Compound; Space group; Case; Theory; Remark; Result; measured
Ga3As2Sb; P31m; -; DFT-r2SCAN; -; ΔH_f -0.34 eV per atom; -
Ga2SSe; P-3m1; -; PET-OMAD-S+D3(BJ) (machine-learned potential); without LO-TO splitting; highest phonon wavenumber at q = 0 (without LO–TO splitting) 342 cm-1; GaSe0.5S0.5 (alloy, layered hexagonal, P63/mmc): highest zone-centre phonon = 340 cm⁻¹ (Raman spectroscopy)
Ba2BiO6Ta; C2/m; +0.75% [001] uniaxial strain; GW (G0W0 from HSE06); -; "theoretical smallest valence-to-conduction band gap at the same k-point 3.825 eV; median ħω of optical transitions 8.303 eV"; Ba2BiO6Ta (R-3): band gap = 3.2 eV (film, 40 nm, optical absorption)
Cu6MnRh2; C2/m; -; DFT-r2SCAN; -; volume per atom 12.3 Å3/atom; -